As measured, bulk TiZrO4 (alloy, Pbcn) has a band gap of 3.65 eV (diffuse reflectance at room temperature). We ran HSEsol on the (001) surface plane of TiZrO4 (P2/c, monoclinic) (slab thickness = 7.7 Å) and found that its theoretical direct band gap is 3.986 eV.
We ran PET-OMat-S (machine-learned potential) on the (010) surface plane of ZrHfO4 (Cmmm, orthorhombic) (slab thickness = 6.9 Å) and found that its surface energy is 0.7 J m⁻².
When the (11-20) surface of InGaSbBi (R3m) (6.8 Å film) is calculated with PBE+D3(BJ) (remark: doubtful), the WF is 4.4 eV.
We ran GW (G0W0 from PBE) on InAl2ScO6 (R3, rhombohedral) and found that its theoretical energy gap is 5.6 eV.
When a neutral vacancy on the tantalum sublattice (VTa) in Nb3Ta2N5 (P-6m2, hexagonal) (calculated in a cell of 40 atoms) is calculated with PBEsol, the electronic DOS in a window of about ±0.4 eV centered on the Fermi energy is 0.227 states/eV per atom.
We ran PBEsol+U on the (100) surface plane of SnTiO4 (I-4m2, tetragonal) (slab thickness = 3.9 Å) (remark: doubtful: it includes the strain energy of another functional's geometry) and found that its surface energy is 0.8 J m⁻².
We ran LDA on the (11-20) surface plane of GaBSb2 (R3m, rhombohedral) (slab thickness = 6.0 Å) (remark: doubtful) and found that its electronic DOS in a window of about ±0.2 eV centered on the Fermi energy is 0.107 states/eV per atom.
We ran PBEsol on the (11-20) surface plane of MgCdSSe (P3m1, trigonal) (slab thickness = 8.3 Å) and found that its electron affinity (EA) is 4.0 eV.